DFT results

Calculations on Nb₂YLaO₈ (C2) with DFT-PBEsol yield a shear modulus (Hill average) of 61.26 GPa, a Young's modulus (Hill average) of 160.7 GPa, a highest zone-centre vibration of the computed cell of 793.8 cm⁻¹, an energy of mixing from LaNbO4 and YNbO4 in the C2/c structure of 11.38 meV/atom, a Poisson's ratio (Hill average) of 0.312 and a longitudinal speed of sound in a polycrystal of 6.189 km/s. Calculations on AlBP₂ (P3m1) (+1% equibiaxial strain in (112̄0)) with DFT-PBE yield a volume of 16.4 Å³ per atom. With DFT-PBEsol, we obtain for cubic ZrC (+1.5% equibiaxial strain in (001)) a resistivity times mean free path, ρλ (along c) of 32.64 10⁻¹⁶ Ω m², an energy relative to the unstrained cell of 9.410 meV/atom and a mean in-plane stress, positive in tension of 7.663 GPa. Calculations on rock-salt BaTe (biaxially strained by +2% in the (110) plane, cell otherwise fixed) with PBE+D3(BJ) (remark: doubtful) yield a mean electron mass of 0.30 electron masses. Calculations on MgZnSe2 (R-3m) (-2.4% uniaxial strain along [0001]) with DFT-PBEsol yield a shear modulus (Hill average) of 34.70 GPa, a Young's modulus (Hill average) of 90.49 GPa, an elastic constant C11 of 124.1 GPa, an elastic constant C12 of 56.04 GPa and an elastic constant C13 of 49.01 GPa. With DFT (LDA), we obtain for fluorite CdF₂ (Fm3̄m) a hole mass (harmonic mean over directions) of 2.804 m_e. With DFT-PBEsol, we obtain for nickeline (NiAs) (P63/mmc) (+1.5% uniaxial strain along [0001]) a lowest optical phonon at the zone centre (negative if imaginary) of 121.2 cm⁻¹. Calculations on LiRbSe (P4/nmm) with PBEsol0 yield a calculated smallest direct gap of 4.103 eV. Experiment gives TiO2 (anatase, I41/amd) at ambient pressure a smallest direct gap of 3.5 eV. Calculations on anatase TiO2 (I41/amd) (at 7.5 GPa) with revPBE yield a calculated smallest direct gap of 2.527 eV. With PET-MAD-S 1.6 (machine-learned potential), we obtain for TiMoC (I-4m2) a volume of 12.9 Å³ per atom. In experiments on RuSc (Pm-3m), the density is 7.4 g/cm³ (B2) and a = 3.203 Å (experimental lattice constant quoted from earlier work). Calculations on CsCl-type RuSc with DFT-PBEsol yield a density of 7.635 g/cm³, a mean distance to the nearest neighbour of 2.743 Å, a lattice constant a of 3.167 Å and a mean distance from the Sc site to its 8 nearest neighbours of 2.743 Å. With SCC-DFTB (tight binding), we obtain for hexagonal close-packed Ag a density of states within about 0.2 eV of the Fermi level of 0.342 states/eV per atom and a mean Fermi velocity of 11.47 10⁵ m/s. Calculations on Ni₃Mg₂N (R3̄m) with DFT-PBEsol yield an energy of formation of 0.12 eV per atom. Calculations on Zn₂CaSr₃N₄ (Amm2) with DFT-PBEsol yield a shear modulus (Hill average) of 38.73 GPa, a Young's modulus (Hill average) of 99.08 GPa, a highest zone-centre vibration of the computed cell of 679.3 cm⁻¹, an energy of mixing from Ca2ZnN2 and Sr2ZnN2 in the I4/mmm structure of 19.21 meV/atom, a Poisson's ratio (Hill average) of 0.279 and a longitudinal speed of sound in a polycrystal of 5.284 km/s. With PBEsol on HSE06 bands with spin–orbit coupling, we obtain for Sc₂InN₃ (I4̄m2) an electron mobility at 300 K (mean over directions) of 538.1 cm²/(V s), an electron mobility at 300 K (in the basal plane) of 576.9 cm²/(V s), an electron mobility at 300 K (along c) of 460.6 cm²/(V s), a hole mobility at 300 K (mean over directions) of 62.04 cm²/(V s), a hole mobility at 300 K (in the basal plane) of 68.54 cm²/(V s) and a hole mobility at 300 K (along c) of 49.05 cm²/(V s). With PET-OMAD-S (machine-learned potential), we obtain for Ba3SrF8 (Pm-3m) a shear modulus (Hill average) of 24.05 GPa, a Young's modulus (Hill average) of 63.47 GPa, a highest zone-centre vibration of the computed cell of 320.3 cm⁻¹, an energy of mixing from SrF2 and BaF2 in the Fm-3m structure of 10.52 meV/atom, a Poisson's ratio (Hill average) of 0.320 and a longitudinal speed of sound in a polycrystal of 4.319 km/s. When NbAs2 (C2/m) is measured, a = 9.356, b = 3.382, c = 7.797 Å (powder XRD, on the paper's own axes) and the density is 7.41 g/cm³ (monoclinic). Calculations on NbAs₂ (C2/m) with DFT-PBEsol yield a lattice constant a of 9.337 Å, a lattice constant b of 3.362 Å, a lattice constant c of 7.773 Å, a density of 7.584 g/cm³, a mean distance to the nearest neighbour of 2.598 Å and a β of the conventional cell of 119.4 °. With PET-OMAD-S (machine-learned potential), we obtain for KCs₃H₄ (Pm3̄m) (remark: doubtful: the cell and its end members may not have kept one structure) an energy of mixing from KH and CsH in the Fm-3m structure of 20.68 meV/atom. With DFT-PBEsol, we obtain for YNi2B2C (I4/mmm) (-3% biaxial strain in the (001) plane) a strain normal to the (001) plane of 2.747 %. With DFT-r2SCAN, we obtain for ZrTiN2 (P4/mmm) (1 + 1 superlattice) a resistivity from phonons at 300 K (in the basal plane) of 28.18 μΩ cm, a resistivity from phonons at 300 K (along c) of 22.48 μΩ cm, an electron-phonon coupling constant λ of 1.091 and an electrons' mean free path at 300 K of 2.685 nm. With DFT (LDA), we obtain for AuBaP (P6₃/mmc) a volume of 24.4 Å³ per atom. With DFT-PBE, we obtain for TiN a density of states within about 0.4 eV of the Fermi level of 0.401 states/eV per atom. With DFT-PBEsol, we obtain for Na (R3̄m) a density of states within about 0.4 eV of the Fermi level of 0.473 states/eV per atom. With PET-MAD-S 1.6 (machine-learned potential), we obtain for AlB2-type NbB2 (P6/mmm) (+1% uniaxial strain along [11-20]) (remark: without LO-TO splitting) a top optical phonon of 756 cm⁻¹.